We ran PET-OMat-S (machine-learned potential) on BaAl (No. 74) and found that its average volume per atom is 34.0 Å³/atom. We ran DFT-LDA on Cu3Sn (No. 221) and found that its average volume per atom is 13.4 Å³/atom. Experimentally, Cu3Sn (Cmcm) has a volume of 14.27 Å³/atom (293 K, diffraction). We ran HLE16 on ordered BaS0.25Se0.75 (No. 123) (remark: doubtful) and found that its electron effective mass m* is 0.62 m_e. When MgTiNi4 (F-43m) is calculated with MACE-MPA-0 (machine-learned potential) (remark: without LO-TO splitting), the highest phonon wavenumber at q = 0 (without LO–TO splitting) is 334 cm^-1. When SrNiGe (No. 129) is calculated with rSCAN (remark: doubtful: it includes the strain energy of another functional's geometry), the formation energy per atom is -0.48 eV per atom. We ran r2SCAN meta-GGA on Ti4Si3Pd (No. 123) and found that its calculated density is 5.462 g/cm^3, its average nearest-neighbour interatomic distance is 2.690 angstrom, its a is 5.408 angstrom, its c-axis length is 3.973 angstrom and its average distance from the Pd site to its 12 nearest neighbors is 2.749 angstrom. We ran MACE-MPA-0 (machine-learned potential) on LuAlTa2O8 (Imm2) and found that its bulk modulus B0 is 195 GPa. When SiSn (P-6m2) (-1% biaxial strain in the (0001) plane) is calculated with M06-SX, the computed energy band gap is 0.63 eV. When ordered Zn2Se0.5S0.5Po (No. 82) is calculated with DFT (PBEsol), the average volume per atom is 25.3 Å³/atom. We ran HSE12s on NbS (Cm) and found that its mean density of states in a window of roughly ±0.2 eV centred on EF is 0.145 states/eV per atom. We ran r²SCAN+rVV10 on InSbGeTe4 (No. 160) and found that its a is 4.252 angstrom, its c-axis length is 40.66 angstrom, its calculated density is 6.412 g/cm^3, its average nearest-neighbour interatomic distance is 2.944 angstrom, its minimum distance from Sb to its nearest neighbors is 2.981 angstrom and its longest Sb bond length in the first coordination shell is 3.199 angstrom. In experiments on InSbGeTe4 (trigonal), the density is 6.4722 g/cm³ (X-ray density from lattice parameters). We ran r2SCAN meta-GGA on Ge3TiO8 (P2/m) and found that its elastic Debye temperature θD is 778.0 K. When Hf3NbCN2 (No. 107) is calculated with HSEsol, the mean density of states in a window of roughly ±0.2 eV centred on EF is 0.287 states/eV per atom. We ran HSE06 hybrid DFT on Al2Se3 (No. 9) (biaxially strained by +2% in the (001) plane) and found that its average volume per atom is 26.3 Å³/atom. In experiments on unstrained Al2Se3 (Cc), the volume is 24.63 Å³/atom (diffraction). We ran PBEsol+DMFT on Mn3Ga2Al (Cmmm) (+1.5% shear strain between [010] and [001]) and found that its largest long-lived d-shell local moment in the paramagnetic state is 2.730 μ_B and its largest unscreened (instantaneous) d-shell local moment is 3.090 μ_B. When LiAgAlGaS4 (No. 82) is calculated with r2SCAN meta-GGA, the calculated density is 3.445 g/cm^3, the average nearest-neighbour interatomic distance is 2.327 angstrom, the a is 5.262 angstrom, the c-axis length is 11.83 angstrom, the mean Al–neighbor distance (4 nearest neighbors) is 2.273 angstrom and the mean Ga–neighbor distance (4 nearest neighbors) is 2.299 angstrom. We ran DFT (PBEsol) on double perovskite Ba2ErSbO6 and found that its average volume per atom is 14.7 Å³/atom. When it is measured, the volume is 14.80 Å³/atom (diffraction). We ran r2SCAN meta-GGA on Zr2RhGe (No. 11) and found that its average volume per atom is 18.9 Å³/atom. When TiTaAl4 (Amm2) is calculated with SevenNet-l3i5 (machine-learned potential), the lowest optical-branch frequency at the BZ center (negative for an imaginary mode) is 137.6 cm^-1. We ran DD-RSH-CAM on RbSrSb (No. 129) and found that its computed minimum direct band gap is 2.098 eV. When Fr4CuBr3 (No. 65) is calculated with PET-MAD-S 1.6 (machine-learned potential), the Voigt–Reuss–Hill shear modulus is 3.57 GPa, the Young's modulus (Voigt–Reuss–Hill average) is 9.66 GPa, the isotropic Poisson ratio (VRH) is 0.354, the vL (polycrystal) is 1.764 km/s, the isotropic aggregate VS is 0.839 km/s and the elastic Debye temperature θD is 76.82 K. When Ca4TaNbAs6 (C2) is calculated with r2SCAN meta-GGA, the calculated density is 4.345 g/cm^3, the average nearest-neighbour interatomic distance is 2.626 angstrom, the a is 12.49 angstrom, the b-axis length is 8.306 angstrom, the c-axis length is 7.212 angstrom and the conventional unit cell angle β is 115.5 °. When LaIn2HgSi (No. 107) is calculated with r²SCAN+SOC, the average volume per atom is 24.6 Å³/atom. We ran r²SCAN+rVV10 on AuZn5 (P-62m) and found that its mean density of states in a window of roughly ±0.2 eV centred on EF is 0.157 states/eV per atom. When CsCo2P2 (I4/mmm) (-0.8% uniaxial strain along [001]) is calculated with DFT (PBEsol), the average volume per atom is 18.8 Å³/atom. We ran HSE06 hybrid DFT on B1 ZrC (biaxially strained by +1.5% in the (110) plane) and found that its computed energy band gap is 0.00 eV. We ran HSE06 hybrid DFT on Sr2Cu2HfSe5 (C2/m) and found that its computed minimum direct band gap is 1.053 eV. When Ca2YLuCo4Ge4 (No. 12) is calculated with PET-OMat-S (machine-learned potential), the Voigt–Reuss–Hill shear modulus is 27.54 GPa, the Young's modulus (Voigt–Reuss–Hill average) is 73.35 GPa, the highest Γ-point phonon frequency of the simulation cell is 236.4 cm^-1, the isotropic Poisson ratio (VRH) is 0.332, the vL (polycrystal) is 4.111 km/s and the isotropic aggregate VS is 2.064 km/s. We ran DFT (PBEsol) on RuAl2 (No. 70) (at p = 8 GPa) (remark: doubtful: the gap is so narrow that the bands may be crossed or inverted) and found that its computed minimum direct band gap is 1.290 eV. We ran DFT (PBEsol) on Ca2TeCl2 (No. 164) (fixed Sr2TeCl2 cell) and found that its static dielectric constant is 17.6. When Cd2Ni3Si (R-3m) is calculated with SevenNet-0 (machine-learned potential), the formation energy per atom is -0.24 eV per atom. We ran PET-OMat-S (machine-learned potential) on WNbFe (No. 74) and found that its lowest optical-branch frequency at the BZ center (negative for an imaginary mode) is -44.38 cm^-1.